Compound; Symmetry; System; Method; Remark; Result; experiment
Ag2Pb2Se3; C2/m; -; r²SCAN+SOC; doubtful: the gap is so narrow that the bands may be inverted; reciprocal of the direction-averaged inverse hole effective mass 0.380 m_e; -
CoGeSTe; Cm; lattice parameters set to SnGeSTe values; GGA-PBEsol; without LO-TO splitting; maximum zone-center phonon frequency (no LO-TO splitting) 286 1/cm; -
Pb3HgTe4; P4/mmm; -; mBEEF; -; V/N 32.7 Å³/atom; -
Hg3SeTe2; P6_3mc; -; HSE; doubtful: it includes the strain energy of another functional's geometry; ΔH_f -0.27 eV per atom; -
Mg3IrNi2In3; P-62m; -; GGA-PBEsol; -; V/N 16.8 Å³/atom; -
InAg3; Pmmm; -; GGA-PBEsol; -; intrinsic resistivity at 300 K 5.4 μΩ cm; -
half-Heusler ZrPtSn; -; uniaxially strained by +3% along [001]; HSE; -; "calculated lowest direct bandgap 2.051 eV; elastic strain energy 9.524 meV atom⁻¹; uniaxial stress σ (positive in tension) 4.761 GPa"; -
TiNiSi4; R-3m; uniaxially strained by +1.5% along [11-20]; PET-OMat-S (machine-learned potential); -; "elastic strain energy 1.245 meV atom⁻¹; uniaxial stress σ (positive in tension) 1.793 GPa"; -
MnGa4; Im-3m; +2% biaxial strain in the (001) plane, other dimensions held; PET-OMat-S (machine-learned potential); -; "highest zone-center phonon frequency of the computed cell 288.3 1/cm; elastic strain energy 8.580 meV atom⁻¹; average in-plane stress (tensile positive) 3.588 GPa"; -
Pd3PtIn4; Pm; -; GGA-PBEsol; -; V/N 17.8 Å³/atom; -
Mg2SnSiN4; I-42m; at 2 GPa; HSE; -; calculated E_g 2.75 eV; -
TlScS2; P63/mmc; -; r²SCANh; -; calculated E_g 1.65 eV; band gap 1.51 eV (optical)
CsSiS3; P-1; lattice parameters set to CsSiSe3 values; HISS+SOC; without LO-TO splitting; maximum zone-center phonon frequency (no LO-TO splitting) 676 1/cm; -
Cd4HgS4Te; Imm2; -; Stillinger-Weber (force field); -; V/N 26.5 Å³/atom; -
VCr3; Immm; -; revTPSS; -; "average DOS within approximately ±0.2 eV of the Fermi level 0.541 states/eV per atom; average Fermi velocity 5.277 10⁵ m/s"; -
MgTiN2; R-3m; +3% biaxial strain in the (0001) plane, other dimensions held; GGA-PBEsol; -; calculated lowest direct bandgap 1.382 eV; -
Sr3Sc2O5Te; P4/mmm; -; r²SCAN+D3(BJ)-ATM; -; V/N 17.1 Å³/atom; -
MoHf2S6; R-3; -; r²SCAN+rVV10; -; total magnetic moment per atom 0.22 Bohr magnetons per atom; -
In2GaAlP4; I-4; -; GGA-PBEsol; -; ΔH_f -0.35 eV per atom; -
InGa2SbAs2; Imm2; -; HSE12; -; effective mass of electrons 0.05 m_e; -
PbFBr; P2_1/m; -; rVV10; -; highest zone-center phonon frequency of the computed cell 329.0 1/cm; -
ZnGa2Te4; R-3m; -; rVV10; without LO-TO splitting; maximum zone-center phonon frequency (no LO-TO splitting) 229 1/cm; -
MoN2F4; P-1; +0.8% uniaxial strain along [100]; rVV10; without LO-TO splitting; maximum zone-center phonon frequency (no LO-TO splitting) 2320 1/cm; -
AgBC4N4; P-43m; +0.75% uniaxial strain along [111]; DFT-LDA; -; calculated E_g 4.19 eV; -
AgHg2TlTe4; I-42m; -; MS0; -; V/N 34.2 Å³/atom; -
BaVZnF6; P312; -; WC; -; effective mass of electrons 0.65 m_e; -
Mn2FeCoAl8; I4/mmm; -; DFT-LDA; -; "average DOS within approximately ±0.4 eV of the Fermi level 0.599 states/eV per atom; spin polarization ratio near the Fermi energy -25.97 %; largest local magnetic moment (spin contribution) 0.860 μ_B"; -
GaCl2Br; C2/m; at 1.5 GPa; r²SCAN+D3(BJ); -; "a 11.49 angstrom; lattice constant b 6.666 angstrom; unit-cell parameter c 6.920 angstrom; density 3.363 g/cm^3; mean nearest-neighbour (NN) spacing 2.193 angstrom; shortest Br–neighbor distance in the first coordination shell 2.261 angstrom"; -
NaLaTe2; P-3m1; -; r²SCAN; -; V/N 35.4 Å³/atom; -
LiS8; P-1; at 1.5 GPa; rVV10; -; "maximum distance from S to its first-shell neighbors 1.931 angstrom; change in cell volume -5.379 %"; -
Mg2ZnN2; C2/m; -; r²SCAN+rVV10; -; ΔH_f -0.63 eV per atom; -
Pb4CdS5; I4; -; r²SCAN+rVV10+SOC; -; ΔH_f -0.64 eV per atom; -